Calculated properties

Formula & Symmetry & System & Theory & Bulk modulus B$_{0}$ [GPa] & expt. \\
\hline
Zn5HgSe5Te & P3m1 & - & PET-OMat-S (machine-learned potential) & 49 & - \\
rock-salt HfN & Fm-3m & - & optB88-vdW & 277 & bulk modulus 260 GPa \\
rhombohedral yttrium indium oxide & R32, rhombohedral & - & r²SCAN & 161 & - \\
orthorhombic RhPd$_{2}$Ni & Pmm2, orthorhombic & - & PET-OMat-S (machine-learned potential) & 176 & - \\
orthorhombic Zr$_{3}$TiSe$_{8}$ & Amm2, orthorhombic & - & SevenNet-0 (machine-learned potential) & 17 & - \\
trigonal BaSi2 & P-3m1 & - & PBEsol & 57 & BaSi2 (Pnma): bulk modulus 27.94 GPa (powder, high-pressure X-ray diffraction) \\
TiBiFe2O6 & R3 & - & MACE-MPA-0 (machine-learned potential) & 124 & - \\
tetragonal HfMoN$_{2}$ & P4/mmm, tetragonal & on the lattice of TiMoN2 & PET-OMAD-S (machine-learned potential) & 460 & - \\